## SrMgSi (No. 62)
revM11 results
remark: doubtful
calculated smallest direct gap: 4.297 eV

## BiAs7S12 (No. 6), -1.6% isotropic strain within the (010) plane
B3PW91 results
calculated smallest direct gap: 2.071 eV

## SnPtS4 (No. 115), +3% strain along [001], no Poisson relaxation
HSE06 results
calculated smallest direct gap: 2.444 eV
energy relative to the unstrained cell: 5.010 meV/atom
uniaxial stress, positive in tension: 2.350 GPa

## Cs2SI2Br4 (No. 139)
SCAN results
calculated smallest direct gap: 1.269 eV

## AuZnI3 (No. 12), lattice parameters set to InZnI3 values
HSEsol results
remark: doubtful: a control may not isolate what it is meant to, or may not be quite as described
calculated smallest direct gap: 3.282 eV
median energy of the optical transitions: 6.999 eV

## Li3NbSeTe3 (No. 160)
DD-RSH-CAM results
calculated smallest direct gap: 3.381 eV

## BaSb3 (P21/c), at 2 GPa
TASK results
calculated smallest direct gap: 1.042 eV

## CuC2N3 (No. 62), -2% isotropic strain within the (001) plane
HSE06 results
remark: doubtful: it relaxed to a cell whose proportions differ from the given one's by over 8%
calculated smallest direct gap: 4.673 eV
energy relative to the unstrained cell: 1.951 meV/atom
mean in-plane stress, positive in tension: -0.437 GPa

## Y4SiO8 (No. 12)
LDA results
calculated smallest direct gap: 3.505 eV

## monoclinic HfO2 (P21/c), +3% shear strain between [010] and [001]
DD-RSH-CAM results
calculated smallest direct gap: 6.803 eV
measured: unstrained HfO2 (monoclinic, P21/c): smallest direct gap 5.61 eV (powder, 300 K, diffuse reflectance)

## TiZrSnSe6 (P312)
PBEsol0 results
calculated smallest direct gap: 1.331 eV

## SbGa3Se6 (No. 11), lattice parameters set to SbAs3Se6 values
GW (G0W0@HSE06) results
calculated smallest direct gap: 1.746 eV

## RbInBiH (No. 160)
HSE06 results
calculated smallest direct gap: 0.420 eV

## CaAgAs (No. 186)
r2SCAN0 results
calculated smallest direct gap: 1.584 eV

## NaHgSe (No. 12), +2% strain along [001], no Poisson relaxation
HSE06 results
calculated smallest direct gap: 2.003 eV
hole mass (harmonic mean over directions): 0.494 m_e

## Ga2O3 (No. 62), +1.5% [100] uniaxial strain
HSE06+D3(BJ) results
calculated smallest direct gap: 3.452 eV
measured: unstrained Ga2O3 (β, C2/m): smallest direct gap 4.9 eV (ARPES)

## C12H8AgN5S3 (No. 5)
HSE06+D3(BJ) results
remark: doubtful
calculated smallest direct gap: 0.921 eV

## CTe2 (No. 136), pressure: 2 GPa
r2SCAN+rVV10 results
calculated smallest direct gap: 0.674 eV

## C18H10Cl2O2Se2 (No. 2)
HSE06+D3 results
calculated smallest direct gap: 1.921 eV

## C8H5IN4 (No. 2), pressure: 3 GPa
DD-RSH-CAM results
calculated smallest direct gap: 4.523 eV

## NbSe2Cl2, 2D sheet, ΔL/L0 = +2% along the in-plane direction orthogonal to a shortest lattice vector, other dimensions clamped
HSE06 results
calculated smallest direct gap: 2.107 eV
hole mass (harmonic mean over directions): 7.612 m_e
energy relative to the unstrained cell: 2.631 meV/atom
uniaxial stress, positive in tension: 1.288 N/m

## Ge5SSe3Te (No. 107)
HSE06 results
calculated smallest direct gap: 0.693 eV

## Ba3SrMg2Si4O14 (Cm), +3% uniaxial strain along [010], other dimensions held
HSE06 results
calculated smallest direct gap: 6.198 eV
energy relative to the unstrained cell: 6.237 meV/atom
uniaxial stress, positive in tension: 4.744 GPa

## ordered Cd0.5Zn0.5Te (No. 33)
PBEsol results
calculated smallest direct gap: 0.966 eV

## Y2TaN3O (No. 71), pressure: 10 GPa
HSE06 results
calculated smallest direct gap: 1.104 eV

## LaSn2BiO6 (No. 148), lattice parameters set to LaSn2TaO6 values
LAK results
calculated smallest direct gap: 1.893 eV

## Ag2CdSiSSe3 (No. 8)
HSE06 results
calculated smallest direct gap: 1.600 eV
hole mass (harmonic mean over directions): 0.692 m_e

## Be3N2 (No. 194), -1.5% isotropic strain within the (0001) plane
rMS-RPBEl results
calculated smallest direct gap: 4.982 eV
measured: Be3N2 (Ia-3): band gap 3.8 eV (film, ellipsometry)

## GaAl4N2P3 (No. 119)
PBE0 results
calculated smallest direct gap: 1.266 eV

## Cu2CdGeSeS3 (No. 1)
B3PW91 results
calculated smallest direct gap: 1.717 eV

## ordered Cd0.6Hg0.4S (No. 44), -0.75% isotropic strain within the (001) plane
HSE06 results
calculated smallest direct gap: 1.293 eV
energy relative to the unstrained cell: 0.532 meV/atom
mean in-plane stress, positive in tension: -0.378 GPa

## PbGeS2O8 (No. 166)
HSE06 results
calculated smallest direct gap: 4.472 eV